Simulation summary

With DFT-LDA, we obtain for the point defect Ga_Ge (next to 1 S) in Ge2STe [Pmc21] (1 in 16) a theoretical largest energy gap near the Fermi level of 0.319 eV and a theoretical occupied-unoccupied gap of 0.000 eV.
With HSE06+D3, we obtain for an ultrathin sheet of Sc2Se3 (scandium(III) selenide) [R-3m] (3 layers) an energy of cleavage of 0.23 J m-2.
With HSE06 hybrid DFT, we obtain for the (10-10) facet of MgO (magnesium oxide) [P63mc] (11.3 Å film) a theoretical electronic band gap of 3.36 eV. In experiments on bulk MgO (rock-salt, Fm-3m), the band gap is 7.8 eV (approximate).
Calculations on SnGa4S7 [Pc] with r2SCAN meta-GGA yield an a-axis lattice constant of 7.306 Å, a b lattice parameter of 6.412 Å, a unit-cell parameter c of 12.50 Å and a β angle of the conventional unit cell of 106.4 °. Measurements on it find a = 7.269, b = 6.361, c = 12.408 Å (293 K, X-ray diffraction, on the paper's own axes).
Calculations on LiAgCuTaTe4 [P222] with HSE06 hybrid DFT yield a me* of 1.01 mₑ.
Calculations on Ra2SrCd6As6 [P-31m] with r2SCAN meta-GGA yield a formation energy of -0.74 eV atom⁻¹.
With DFT (PBEsol), we obtain for the point defect Fe_In (site 3 of 3) in In6NPAs4 [C2] (1 in 24) (remark: doubtful: the moment doesn't fit the electron count, so bands are partly filled on this k-mesh) a net spin magnetic moment per cell of 4.493 μ_B and a maximum site-projected spin moment of 2.995 μ_B.
Calculations on an ultrathin sheet of Sn2NiF6 [P-3] (2 layers) with HISS yield a maximum site-projected spin moment of 1.813 μ_B.
Calculations on the point defect Bi_Sn in a sheet of SnTeS4 (1 in 12) with rMS-RPBEl yield a maximum site-projected spin moment of 0.038 μ_B.
Calculations on the point defect Ag_Pt in cooperite (platinum(II) sulfide) (1 in 16) with DFT (PBEsol) (remark: doubtful) yield a net spin magnetic moment per cell of 0.247 μ_B and a maximum site-projected spin moment of 0.049 μ_B.
Calculations on K4Si2AsP3 [Cm] with r2SCAN meta-GGA yield a crystal density of 2.275 g/cm3, a mean nearest-neighbour (NN) spacing of 2.706 Å, an a-axis lattice constant of 14.71 Å, a b lattice parameter of 6.156 Å, a unit-cell parameter c of 6.906 Å and a β angle of the conventional unit cell of 117.3 °.
Calculations on an ultrathin sheet of Ge2Si3C5 with HSE06 hybrid DFT (remark: doubtful) yield an electron work function of 4.48 eV.